Calculated properties

compound, symmetry, system, expt., functional, remark, result
cubic barium aluminum protactinium oxide (Ba2AlPaO6), #225, temperature: 300, -, Boltzmann equation in r2SCAN, -, "directionally averaged lattice thermal conductivity κ_L at room temperature from the r2SCAN phonon BTE 6.44 W/(m K); r2SCAN BTE phonon thermal conductivity κ_ph in the direction of poorest heat conduction at room temperature 6.44 W/(m K); max/min LTC anisotropy at room temperature (DFT-r2SCAN + BTE) 1.00; ⟨Γ/ω⟩ (phonon BTE, r2SCAN, 300 K) 1.75 %; off-diagonal share of the lattice thermal conductivity at room temperature from r2SCAN Boltzmann transport 6.41 %"
hexagonal beryllium selenide (BeSe), #186, (11-20) face, -, r2SCAN+rVV10, -, surface energy per unit area 0.7 J/m²
(0001) rhombohedral intermetallic Li4RuGa2 surface, #166, -, -, DFT (r2SCAN), -, work function Φ 2.9 eV
HfZr2O3, P-62m, (10-11) surface, -, DFT (r2SCAN), -, work function Φ 3.2 eV
trigonal CdGe8Se2, #164, -, -, hybrid DFT (HSE06), -, computed bandgap energy 0.4 eV
3R-molybdenum(IV) sulfide, -, -, -, r2SCAN+D4, -, net magnetic moment μ 0.0 μB per atom
monoclinic ordered In0.25Ga0.75N, #8, -, "In0.25Ga0.75N (alloy, P63mc): thermal conductivity 2.8 W/(m K) (film, 608 nm, 295 K, time-domain thermoreflectance)", hybrid DFT (HSE06), -, "a-axis lattice thermal conductivity at room temperature (BTE, HSE06) 74.72 W/(m K); κ_L along b at room temperature (BTE, HSE06) 99.38 W/(m K); HSE06 κ_ph(300 K) along the crystallographic c axis from the Peierls–Boltzmann equation 81.04 W/(m K); Λ at κ_cum/κ_L = 0.5 (HSE06 phonon BTE, 300 K) 345.4 nm; isotopically pure mean κ_L at room temperature (HSE06, BTE) 91.73 W/(m K); relative contribution of four-phonon processes to the scattering of heat-carrying modes at room temperature, from the Boltzmann transport equation with HSE06 4.0 %"
cubic nickel manganese selenide (NiMn2Se4), #227, -, -, DFT (r2SCAN), -, maximum magnetic moment on an individual atom 3.78 μB; magnetisation μ_0M 0.50 T; absolute spin polarisation at the Fermi level 95 %; magnetic energy difference ΔE = E_other − E_FM (lowest-energy other order) 83 meV per magnetic atom
hexagonal rubidium beryllium phosphide (RbBeP), #194, temperature: 300, -, r2SCAN+rVV10, -, "largest eigenvalue of κ_lat (r2SCAN, phonon BTE, T = 300 K) 16.79 W/(m K); isotropic average of the lattice thermal conductivity tensor at room temperature without isotopic disorder (phonon Boltzmann equation, r2SCAN meta-GGA) 12.97 W/(m K); τ_4ph⁻¹/τ_tot⁻¹ for heat-carrying modes (r2SCAN-BTE, T = 300 K) 12.0 %; phonon MFP at 50% of cumulative κ_L at room temperature from the Boltzmann transport equation with r2SCAN 26.8 nm; r2SCAN-BTE κ_l ∥ a at room temperature 16.79 W/(m K); phonon thermal conductivity along b at room temperature from r²SCAN Boltzmann transport calculations 16.79 W/(m K)"
trigonal calcium yttrium telluride (Ca2YTe3), #164, -, -, DFT (r2SCAN), -, bulk modulus 47 GPa
rhombohedral intermetallic SrPbSn2, #166, -, -, DFT (r2SCAN), -, net magnetic moment μ 0.0 μB per atom
triclinic B2MoO9Pr2, #2, -, -, hybrid DFT (HSE06), 4f levels left out, computed bandgap energy 5.0 eV
GeSe, Cmc21, -, "GeSe (orthorhombic, Pnma): band gap 1.16 eV", HSE06 with spin-orbit coupling, -, computed bandgap energy 1.0 eV
triclinic HfLa4Ni2O12Ti, #2, -, -, r2SCAN+U, -, frequency of the lowest-lying optical mode -139 cm-1
tetragonal barium niobium vanadium oxide (Ba2NbVO6), #139, -, -, hybrid DFT (HSE06), -, "Λ at κ_cum/κ_L = 0.5 (HSE06 phonon BTE, 300 K) 31.5 nm; relative contribution of four-phonon processes to the scattering of heat-carrying modes at room temperature, from the Boltzmann transport equation with HSE06 4.3 %; HSE06 lattice thermal conductivity for 50 nm grains normalized to the bulk value at room temperature 61 %"
rhombohedral InSbTe3, #160, -, -, "HSE06, on the structure from r2SCAN+rVV10", -, HSE06 electronic dielectric constant 13.91
gallium(III) nitride (GaN), -, -, -, "r2SCAN with independent particles and HSE06's gap, where absorption reaches 1 per μm", -, threshold energy hν for an absorption coefficient of 1 per micron 3.23 eV
Mg4Hf11N16, I4/mmm, -, -, DFT (r2SCAN), -, cell volume per atom 12 Å³ per atom
monoclinic rubidium trimolybdate (Rb2Mo3O10), #15, -, -, DFT (r2SCAN), -, net magnetic moment μ 0.0 μB per atom
Na2Zn2SiS5, P21, -, -, TASK, -, computed bandgap energy 4.3 eV
trigonal Cu6Hf2In3LiO12, #162, -, -, DFT (r2SCAN), -, bulk modulus 121 GPa
orthorhombic lithium palladium hydride (Li2Pd2H3), #65, -, -, "a learned potential, on a structure that the potential relaxed and DFT didn't", -, "equilibrium volume V_0 from ML force field relaxation only (no DFT relaxation) 8.76 Å³ per atom; energy of formation ΔE_f from a machine-learned interatomic potential at the geometry optimized with that potential rather than DFT -0.324 eV per atom; energy relative to competing phases from a machine-learning potential, on a geometry optimized with the potential but not with DFT 47 meV/atom"
Ra8Sn3Bi, Pm-3m, -, -, DFT (r2SCAN), -, computed bandgap energy 0.0 eV
orthorhombic Ge2SeZn, #31, -, -, hybrid DFT (HSE06), -, computed smallest valence-to-conduction band separation at the same k-point 1.19 eV; mass density 5.15 g/cm3; energy relative to competing phases 127 meV/atom